compound & space group & case & theory & volume [Å³/atom] & observed \\
\hline
IrZn₂Cu₄ & #160 & - & PET-OMat-S (machine-learned potential) & 13.1 & - \\
γ-gallium monoselenide & - & at 3 gigapascals & HSE06+D3 & 22.8 & GaSe (P63/mmc) at ambient pressure: volume = 24.13 Å³/atom (diffraction) \\